Simulation summary

Calculations on KSbS2 (space group C2/c) (under uniaxial strain of +0.75% in the [010] direction) with PET-MAD-S 1.6+D3(BJ) (machine-learned potential) yield a mean lattice thermal conductivity at 300 K of 1.542 W/(m K) and a mean lattice thermal conductivity at 300 K with a single isotope of each element of 1.546 W/(m K). In experiments on unstrained KSbS2 (C2/c), the thermal conductivity is 1.58 W/(m K) (300 K).